Calculated properties

compound & space group & system & theory & remark & result & observed \\
\hline
tetragonal Cu8P & I4/mmm & (100) surface plane, thickness t = 15.1 Å & vdW-DF2 & - & electron work function 4.47 eV & - \\
Ir3CuAl4 & P4/mmm & (110) surface, 10.5 Å film & BEEF-vdW & - & calculated energy band gap 0.00 eV & - \\
tetragonal Cr5Al & P4/mmm & (101) surface plane, thickness t = 8.2 Å & BLYP & doubtful: it includes the strain energy of another functional's geometry & surface energy per unit area 2.93 J m-2 & - \\
tetragonal TaFe2Ni9 & P4/mmm & neutral Ni-site vacancy (site 2 of 4), 48-site supercell & r2SCAN & - & average outward breathing displacement of the defect's nearest neighbours -0.032 Å; maximum displacement of a host atom from its unrelaxed position 0.106 Å & - \\
tetragonal CuSn4 & P4/nbm & (101) surface plane, thickness t = 4.3 Å & PBEsol & - & surface energy per unit area 0.52 J m-2 & - \\
rhombohedral In4NAs2Sb & R3m & neutral In-site vacancy (next to 3 As and 1 Sb), 32-site supercell & r2SCAN & - & D(E) averaged from about 0.4 eV below to about 0.4 eV above EF 0.280 states/eV per atom & - \\
cubic Rb2PbZnF6 & Fm-3m & - & r2SCAN & - & a-axis length 8.867 Å & - \\
cubic Zr6GaBi & Pm-3 & Ge substituting for Ga, 1 out of 4 & r2SCAN+SOC & - & D(E) averaged from about 0.4 eV below to about 0.4 eV above EF 1.163 states/eV per atom & - \\
orthorhombic ScPt2 & Fddd & Ni substituting for Pt (next to 6 Pt and 6 Sc), 1 out of 16 & HSE12 & - & D(E) averaged from about 0.4 eV below to about 0.4 eV above EF 0.260 states/eV per atom & - \\
orthorhombic K4Cu2SbBi & Amm2 & - & PBEsol & - & formation enthalpy -0.25 eV per atom & - \\
hexagonal WNi2 & P6/mmm & - & HSE06 & - & calculated energy band gap 0.00 eV & - \\
MgHgS2 & R-3m & (11-20) surface, 7.9 Å film & r2SCAN+D3(BJ) & - & EA 3.80 eV & - \\
high-temperature hexagonal BaAl2O4 & - & P substituting for O (5-fold site), 1 out of 24 & LDA & doubtful: it includes the strain energy of another functional's geometry & substitution energy 8.05 eV & - \\
orthorhombic TiTa5W6 & Immm & (001) surface plane, thickness t = 13.6 Å & EAM (force field) & - & surface energy per unit area 2.28 J m-2 & - \\
tetragonal Ta2NbRu2Cu & P4mm & (110) surface plane, thickness t = 6.4 Å & HSE06 & - & calculated energy band gap 0.00 eV & - \\
triclinic BaSiTe3 & P-1 & (100) surface plane, thickness t = 16.9 Å & r2SCAN & - & calculated energy band gap 1.43 eV & - \\
NbPd9Al2 & P4/mmm & Au substituting for Pd (site 2 of 4), 1 in 36 & PBEsol & - & substitution energy 0.06 eV & - \\
orthorhombic HfNb2Ge & Cmcm & (001) surface plane, thickness t = 8.1 Å & r2SCAN+SOC & - & D(E) averaged from about 0.2 eV below to about 0.2 eV above EF 0.903 states/eV per atom & - \\
orthorhombic AgSn5 & Cmmm & (010) surface plane, thickness t = 7.3 Å & MS-B86bl & doubtful: it includes the strain energy of another functional's geometry & surface energy per unit area 0.31 J m-2 & - \\
monoclinic ordered Sn0.6Ge0.4 & Cm & In substituting for Ge (next to 3 Ge and 1 Sn), 1 out of 12 & LDA & doubtful: it includes the strain energy of another functional's geometry & substitution energy 0.04 eV & - \\
A15 V3As & Pm-3n & - & r2SCAN & - & a-axis length 4.710 Å; calculated density 7.240 g/cm³; average distance from each atom to its closest neighbor 2.424 Å; mean As–neighbor distance (12 nearest neighbors) 2.633 Å & a = 4.75 Å (powder) \\
orthorhombic SrMg2CrN4 & Pmn2_1 & (110) surface plane, thickness t = 8.8 Å & HSE06 & - & average distance from each atom to its closest neighbor 1.887 Å; slab thickness between the outermost nuclei 8.242 Å; shortest interatomic distance 1.673 Å & - \\
tetragonal Al2CO & I-42d & (110) surface plane, thickness t = 9.4 Å & HSE06 & - & calculated minimum direct energy gap 2.478 eV & - \\
orthorhombic MnFe2Ni3 & Amm2 & (010) surface plane, thickness t = 3.4 Å & PBEsol & - & net magnetization 2.03 μB per atom & - \\
monoclinic Li5C9PO10 & Cm & widely separated impurity pair & PBEsol & - & E(pair) − E(isolated defects) -2.502 eV & - \\
hexagonal SrNi2Zn3 & P6/mmm & - & PBEsol+DMFT & - & largest paramagnetic-state d-shell local moment at long times 0.038 μ_B; largest instantaneous d-shell magnetic moment 0.882 μ_B; m*/m_band 1.142 & - \\
Ca3PtAl3Sn2 & P-62m & - & r2SCAN & - & a-axis length 7.278 Å; c lattice constant 4.420 Å; calculated density 5.190 g/cm³; average distance from each atom to its closest neighbor 2.857 Å; shortest interatomic distance 2.725 Å & - \\
rock-salt NaH & - & (001) surface plane, thickness t = 14.3 Å & LDA & - & calculated minimum direct energy gap 3.873 eV & - \\
monoclinic WIrRh & P2_1/m & (010) surface plane, thickness t = 8.7 Å & PBEsol & - & surface energy per unit area 2.91 J m-2 & - \\
cubic NaHgPbSb & F-43m & - & LDA & - & Poisson's ratio from the Hill-averaged bulk and shear moduli 0.397 & - \\
monoclinic Nb3ReSe8 & Cm & two-dimensional structure, 2 ML & r2SCAN & - & electron work function 5.37 eV & - \\
orthorhombic TiTaNi2Si4 & Pmm2 & - & MACE-MPA-0 (machine-learned potential) & - & atomic volume 13.5 Å^3/atom & - \\